We ran HSE06 on α-quartz-type FePO4 in P3121 and found that its largest magnitude of the magnetisation integrated over one Fe-centred atomic sphere is 3.90 μB and its largest magnitude of the magnetisation integrated over one O-centred atomic sphere is 0.11 μB. Experiment gives FePO4 (Pnma) an ordered moment of 4.15 μB (for Fe, at 2 K, by neutron diffraction, on a powder). We ran r²SCAN on Y3Mg3CuSn2 in P-62m, No. 189 and found that its N(E_F) with SOC is 0.31 per eV per atom. We ran r²SCAN+U on Ba2CuWO6 in C2, No. 5 and found that its E_form is -2.47 eV atom⁻¹. When RbEuPSe4 in P21/m, No. 11 is calculated with r²SCAN+rVV10, the largest on-site spin moment (sphere-integrated) is 6.84 μB. We ran r²SCAN on Y3Zn2Ga7 in Cmmm, No. 65 and found that its E_form is -0.55 eV atom⁻¹. When Ca2MnPaO6 in P21/c, No. 14 is calculated with HSE06, the calculated energy gap is 3.48 eV. We ran r²SCAN+U on Ba4SrMn2O9 in P321, No. 150 and found that its n(Ba 5p) per atom summed over filled states is 5.9, its barium 5p band centre (filled states only, valence band top at zero) is -10.69 eV, its n(Mn 3d) per atom summed over filled states is 4.8, its manganese 3d band centre (filled states only, valence band top at zero) is -3.33 eV, its n(O 2p) per atom summed over filled states is 5.2 and its oxygen 2p band centre (filled states only, valence band top at zero) is -1.61 eV. We ran r²SCAN on Ca2MgIn2 in C2/m and found that its avg. Bader charge (Ca) is 1.35 e, its avg. Bader charge (Mg) is 1.23 e and its avg. Bader charge (In) is -1.96 e. We ran r²SCAN on SrRh5As2 in Immm, No. 71 and found that its optical absorption per unit volume of a small spherical particle in water between 400 and 700 nm is 17 μm²/μm³ and its optical absorption per unit volume of a small spherical particle in water between 700 and 1350 nm is 4.6 μm²/μm³. When Yb2(SeO4)3 in P21/c, No. 14 is calculated with r²SCAN, the magnitude of m_s(Yb) with SOC is 0.87 μB and the spin contribution to the total magnetic moment with SOC is 1.83 μB per formula unit. When Ca2Ni2Al in C2/c, No. 15 is calculated with r²SCAN, the average Bader volume of Ca is 14.4 Å3, the average Bader volume of Ni is 25.4 Å3 and the average Bader volume of Al is 17.7 Å3. We ran r²SCAN on MgTi3Zn4 in Pmmm, No. 47 and found that its electric field gradient V_zz at Mg is 1.21 ×10²¹ V/m², its EFG asymmetry parameter η at the Mg site is 0.36, its Mg NQCC (absolute value) is 5.81 MHz and its highest ν_NQR(Mg) is 1.70 MHz.